{"compound": "Mg2ZrTiNi4Bi4", "space_group": "I-4", "method": "HSE06 hybrid DFT", "calculated bandgap [eV]": 0.40}
{"compound": "Mn₂Co₃Ge", "space_group": "No. 164", "method": "PET-OMat-S (machine-learned potential)", "modulus of rigidity (Hill average) [GPa]": 92.92, "isotropic Young's modulus in the Voigt–Reuss–Hill (VRH) scheme [GPa]": 241.6, "C11 [GPa]": 349.9, "C12 [GPa]": 140.0, "C13 [GPa]": 115.0, "C33 [GPa]": 371.7}
{"compound": "Cd6SSe5", "space_group": "P31m", "method": "PBEsol+D3(BJ)", "cell volume per atom [A^3/atom]": 27.0}
{"compound": "PdTl2", "space_group": "I4/mcm", "system": "(101) surface, 8.7 Å film", "method": "SG4", "remark": "doubtful: it includes the strain energy of another functional's geometry", "surface energy γ [J/m2]": 0.66}
{"compound": "MgCu2SiSe4", "space_group": "I-42m", "method": "r2SCAN meta-GGA", "cell volume per atom [A^3/atom]": 21.9, "observed": "MgCu2SiSe4 (Pmn21): volume 21.98 Å³/atom (293 K, diffraction)"}
{"compound": "CoTiRhSe₄", "space_group": "No. 8", "method": "r2SCAN meta-GGA", "magnetic moment per atom [Bohr magnetons per atom]": 0.29}
{"compound": "Ti2As", "space_group": "Pnma", "system": "Ga substituting for As, 1 in 8", "method": "HSE06 hybrid DFT", "electronic DOS in a window of about ±0.4 eV centered on the Fermi energy [states/eV per atom]": 0.632}
{"compound": "AmCl₃", "space_group": "No. 176", "system": "(0001) slab, 4.1 Å film", "method": "r2SCAN meta-GGA", "IP [eV]": 6.54}
{"compound": "AgInSbS₄", "space_group": "No. 74", "method": "DFT (PBEsol)", "electronic DOS in a window of about ±0.4 eV centered on the Fermi energy [states/eV per atom]": 0.314}
{"compound": "AlGa₃S₄I₄", "space_group": "No. 8", "method": "HSE06+D3(BJ)", "bulk modulus B [GPa]": 22}
{"compound": "SrCa₃Al₄O₁₀", "space_group": "No. 1", "method": "DFT (PBEsol)", "remark": "doubtful: the cell and its end members may not have kept one structure", "alloy formation enthalpy from the Ima2 parent compounds Ca₂Al₂O₅ and Sr₂Al₂O₅ [meV per atom]": 3.260}
{"compound": "Sr4PSbCl2", "space_group": "P2/m", "method": "HSE06 hybrid DFT", "modulus of rigidity (Hill average) [GPa]": 15.09, "isotropic Young's modulus in the Voigt–Reuss–Hill (VRH) scheme [GPa]": 38.24, "Poisson's ratio (Hill)": 0.267, "aggregate compressional wave velocity V_P [km s⁻¹]": 3.618, "speed of sound (shear waves, polycrystal) [km s⁻¹]": 2.039, "Debye temperature from elastic constants [K]": 210.9}